{"formula": "β-plumbous oxide", "sg": "Pbcm, no. 57", "xc": "r2SCAN, of the electrons alone, at long wavelengths", "Δn": 0.173, "optical refractive index": 2.490, "lab value": "size of the birefringence = 0.2 (massicot), refractive index = 2.61 (mineral optics)"}
{"formula": "orthorhombic Sr-Hg compound SrHg2", "sg": "Imma, no. 74", "xc": "r2SCAN meta-GGA", "volume [Å3/atom]": 28.4, "lab value": "volume = 26.81 Å³/atom (diffraction)"}
{"formula": "cubic potassium barium scandium fluoride (KBaScF6)", "sg": "F-43m, no. 216", "xc": "r2SCAN meta-GGA", "ΔH_f [eV atom⁻¹]": -3.91}
{"formula": "Pt2AgIn", "sg": "I4/mmm", "xc": "r2SCAN meta-GGA", "resistivity ρ at 300 K [μΩ-cm]": 4.0}
{"formula": "trigonal strontium beryllium bismuth hydride (SrBeBiH)", "sg": "P3m1, no. 156", "xc": "DFT (PBEsol)", "PBEsol high-frequency refractive index n_∞": 3.41, "ħω_min of the phonons linking the VBM to the CBM [meV]": 7.6}
{"formula": "Bi2O2BrCl3", "sg": "P21/m", "xc": "r2SCAN+rVV10", "ΔH_f [eV atom⁻¹]": -1.13}
{"formula": "tetragonal Sr2TiGeO6", "sg": "P4/mmm, no. 123", "xc": "r2SCAN meta-GGA", "ΔH_f [eV atom⁻¹]": -2.97}
{"formula": "orthorhombic osmium(IV) sulfide", "sg": "Pnnm, no. 58", "xc": "r2SCAN meta-GGA", "ΔH_f [eV atom⁻¹]": -0.47, "lab value": "OsS2 (Pa-3): formation enthalpy = -0.506 eV/atom (298 K)"}